Mg3Al2N4 (C2/c), +2% biaxial strain in the (100) plane by GGA-PBE → lattice constant a 9.776 Å, lattice constant b 7.406 Å, lattice constant c 5.591 Å, density 3.001 g/cm³, mean distance to the nearest neighbour 2.009 Å, shortest distance from Al to its first shell of neighbours 1.891 Å [experiment: unstrained Mg3Al2N4 (hexagonal): density = 3.05 g/cm³]
Hf3Nb3C2N4 (C2/m), C2/m order with 50% unlike pairs by r2SCAN meta-GGA → lattice constant a 16.51 Å, lattice constant b 3.176 Å, lattice constant c 5.509 Å, density 10.90 g/cm³, mean distance to the nearest neighbour 2.221 Å, β of the conventional cell 109.5 °
ordered Hf0.5Zr0.5SeTe, atomically thin sheet, -2% uniaxial strain along a shortest lattice vector by GGA-PBE → lattice constant a 3.752 Å, lattice constant b 6.762 Å, mean distance to the nearest neighbour 2.759 Å, height between the outermost atoms 3.779 Å, shortest distance from Te to its first shell of neighbours 2.905 Å, longest distance from Te to its first shell of neighbours 2.913 Å
dinickel orthosilicate spinel, spins ferromagnetic by GGA-PBEsol → lattice constant a 8.021 Å, density 5.391 g/cm³, mean distance to the nearest neighbour 1.775 Å [experiment: Ni2SiO4 (spinel, Fd-3m): a = 8.045 Å, density = 5.35 g/cm³ (298 K, X-ray)]
SnCoLu (Pnma, orthorhombic) by GGA-PBE → lattice constant a 6.799 Å, lattice constant b 4.379 Å, lattice constant c 7.730 Å
W2MoS5Se (Cm), +2% uniaxial strain along [010] by PBE+D3(BJ) → lattice constant a 12.27 Å, lattice constant b 3.242 Å, lattice constant c 9.534 Å, density 7.218 g/cm³, mean distance to the nearest neighbour 2.412 Å, shortest distance from W to its first shell of neighbours 2.387 Å
Bi2Se (P-3m1, trigonal) by r2SCAN meta-GGA → lattice constant a 4.237 Å, lattice constant c 24.44 Å, density 8.685 g/cm³, mean distance to the nearest neighbour 3.012 Å, shortest distance from Se to its first shell of neighbours 2.948 Å, longest distance from Se to its first shell of neighbours 3.342 Å
InCu7O4 (C2/m), -1% uniaxial strain along [001] by GGA-PBE → lattice constant a 6.447 Å, lattice constant b 6.079 Å, lattice constant c 9.126 Å, density 5.864 g/cm³, mean distance to the nearest neighbour 1.908 Å, shortest distance from In to its first shell of neighbours 2.532 Å
Ni2GeSi (Pmc21) by GGA-PBE → lattice constant a 3.410 Å, lattice constant b 5.749 Å, lattice constant c 5.299 Å, density 6.974 g/cm³, mean distance to the nearest neighbour 2.319 Å, shortest distance from Si to its first shell of neighbours 2.291 Å
B27 titanium monosilicide by GGA-PBE → lattice constant a 6.534 Å, lattice constant b 3.648 Å, lattice constant c 5.008 Å, density 4.226 g/cm³, mean distance to the nearest neighbour 2.488 Å, shortest distance from Ti to its first shell of neighbours 2.568 Å [experiment: a = 6.55, b = 3.64, c = 4.99 Å (published cell of synthetic TiSi, on the paper's own axes), density = 4.34 g/cm³ (orthorhombic, printed as specific gravity)]
HfWCoSi2 (I-4m2), +3% biaxial strain in the (001) plane by GGA-PBEsol → lattice constant a 3.838 Å, lattice constant c 10.26 Å, density 10.49 g/cm³, mean distance to the nearest neighbour 2.455 Å, shortest distance from W to its first shell of neighbours 2.392 Å, longest distance from W to its first shell of neighbours 2.714 Å
Sn2Si4C3Ge3 (P3m1, trigonal) by rev-vdW-DF2 → lattice constant a 3.386 Å, lattice constant c 21.13 Å, density 4.777 g/cm³, mean distance to the nearest neighbour 2.166 Å, shortest distance from Ge to its first shell of neighbours 2.288 Å, longest distance from Ge to its first shell of neighbours 2.444 Å
MnTiO3 (R3c), -0.75% biaxial strain in the (0001) plane by GGA-PBEsol → lattice constant a 5.078 Å, lattice constant c 13.94 Å, density 4.825 g/cm³, mean distance to the nearest neighbour 1.915 Å, shortest distance from Mn to its first shell of neighbours 2.045 Å, longest distance from Mn to its first shell of neighbours 2.186 Å [experiment: unstrained MnTiO3 (II, R3c): a = 5.205, c = 13.699 Å (298 K); unstrained MnTiO3 (LiNbO3 structure (MnTiO3-II), R3c): density = 4.68 g/cm³]
Sb (elemental antimony) (I4_1/amd, tetragonal) by r2SCAN meta-GGA → lattice constant a 6.090 Å, lattice constant c 3.140 Å, density 6.945 g/cm³, mean distance to the nearest neighbour 3.140 Å, shortest distance from Sb to another atom 3.140 Å [experiment: Sb (hexagonal, R-3m): density = 6.69 g/cm³ (293 K)]
γ-titanium monoaluminide (P4/mmm, tetragonal) by GGA-PBEsol → lattice constant a 2.797 Å, lattice constant c 4.031 Å, density 3.942 g/cm³, mean distance to the nearest neighbour 2.797 Å [experiment: TiAl (tetragonal P4/mmm): a = 2.826, c = 4.074 Å (phase in multiphase Dy-doped Ti-Al alloy, XRD Rietveld refinement); TiAl (γ, P4/mmm): density = 3.83 g/cm³]
YAl5N6 (P3m1), +4.5% biaxial strain in the (11-20) plane by GGA-PBE → lattice constant a 3.315 Å, lattice constant c 16.44 Å, density 3.383 g/cm³, mean distance to the nearest neighbour 1.978 Å, shortest distance from Y to its first shell of neighbours 2.151 Å, longest distance from Y to its first shell of neighbours 2.456 Å
Pb2InNbO6 (PIN) (Amm2, orthorhombic), +1% biaxial strain in the (100) plane by GGA-PBE → lattice constant a 8.092 Å, lattice constant b 6.080 Å, lattice constant c 6.226 Å, density 7.786 g/cm³, mean distance to the nearest neighbour 2.051 Å, shortest distance from O to its first shell of neighbours 1.845 Å
AlGaInSb3 (P3m1, trigonal), +1.2% uniaxial strain along [11-20] by GGA-PBEsol → lattice constant a 4.434 Å, lattice constant c 10.83 Å, density 5.151 g/cm³, mean distance to the nearest neighbour 2.684 Å, shortest distance from Sb to its first shell of neighbours 2.644 Å, longest distance from Sb to its first shell of neighbours 2.819 Å
Fe4YSrO7 (C2, monoclinic) by PBE+U → lattice constant a 8.746 Å, lattice constant b 9.178 Å, lattice constant c 6.246 Å, β of the conventional cell 133.8 °
TeI2 (tellurium(II) iodide) (P4_2/mnm, tetragonal) by r²SCAN+D3(BJ) → lattice constant a 8.487 Å, lattice constant c 4.095 Å, density 4.294 g/cm³, mean distance to the nearest neighbour 2.986 Å
CuScSiO4 (I212121), at 3 GPa by r2SCAN meta-GGA → lattice constant a 6.089 Å, lattice constant b 6.739 Å, lattice constant c 7.654 Å, density 4.242 g/cm³, mean distance to the nearest neighbour 1.741 Å
Cr3BTeO9 (P6_3, hexagonal) by PBE+U → lattice constant a 8.381 Å, lattice constant c 4.758 Å
AlGa6P2As5 (R3m, rhombohedral), -2% uniaxial strain along [0001] by r2SCAN meta-GGA → lattice constant a 3.980 Å, lattice constant c 66.60 Å, density 4.809 g/cm³, mean distance to the nearest neighbour 2.397 Å, shortest distance from As to its first shell of neighbours 2.422 Å, longest distance from As to its first shell of neighbours 2.433 Å
Mg2Cd3Te5 (R3m), +2% uniaxial strain along [0001] by r2SCAN meta-GGA → lattice constant a 4.589 Å, lattice constant c 57.47 Å, density 4.867 g/cm³, mean distance to the nearest neighbour 2.824 Å, shortest distance from Cd to its first shell of neighbours 2.839 Å, longest distance from Cd to its first shell of neighbours 2.862 Å
ordered W0.5Mo0.5Te2 (P2_1/m, monoclinic), +1.5% uniaxial strain along [100] by PBE+D3(BJ) → lattice constant a 6.390 Å, lattice constant b 3.470 Å, lattice constant c 13.35 Å, density 8.892 g/cm³, mean distance to the nearest neighbour 2.736 Å, shortest distance from Mo to its first shell of neighbours 2.699 Å
Sc2YN3 (P-3m1, trigonal), -1.5% biaxial strain in the (0001) plane by GGA-PBEsol → lattice constant a 3.208 Å, lattice constant c 8.032 Å, density 5.124 g/cm³, mean distance to the nearest neighbour 2.269 Å, shortest distance from Sc to its first shell of neighbours 2.252 Å, longest distance from Sc to its first shell of neighbours 2.254 Å
NaSb2NbO6 (P4mm) by PBE+D3(BJ) → lattice constant a 3.850 Å, lattice constant c 9.726 Å, density 5.246 g/cm³, mean distance to the nearest neighbour 2.070 Å, longest distance from Sb to its first shell of neighbours 2.244 Å
Ni3CoSi4 (Pm, monoclinic), +3% biaxial strain in the (100) plane by GGA-PBEsol → lattice constant a 5.003 Å, lattice constant b 3.337 Å, lattice constant c 5.794 Å, density 5.963 g/cm³, mean distance to the nearest neighbour 2.272 Å, shortest distance from Ni to its first shell of neighbours 2.263 Å
In2B4N3P3 (Amm2) by PBE+D3(BJ) → lattice constant a 6.671 Å, lattice constant b 3.182 Å, lattice constant c 17.10 Å, density 3.731 g/cm³, mean distance to the nearest neighbour 1.698 Å, shortest distance from In to its first shell of neighbours 1.982 Å
double perovskite strontium copper tellurate by GGA-PBEsol → lattice constant a 5.399 Å, lattice constant c 8.556 Å, density 6.157 g/cm³, mean distance to the nearest neighbour 2.077 Å [experiment: a = 5.432, c = 8.467 Å (powder XRD)]
HfSiC2 (P3m1, trigonal) by GGA-PBEsol → lattice constant a 3.296 Å, lattice constant c 16.50 Å, density 7.397 g/cm³, mean distance to the nearest neighbour 1.980 Å
CeRuPO (P4/nmm), at 5 GPa by GGA-PBEsol → lattice constant a 3.946 Å, lattice constant c 7.708 Å, density 7.973 g/cm³, mean distance to the nearest neighbour 2.302 Å, shortest distance from P to its first shell of neighbours 2.301 Å, longest distance from P to its first shell of neighbours 2.301 Å [experiment: CeRuPO (tetragonal ZrCuSiAs type, P4/nmm) at ambient pressure: a = 4.027 Å (powder XRD)]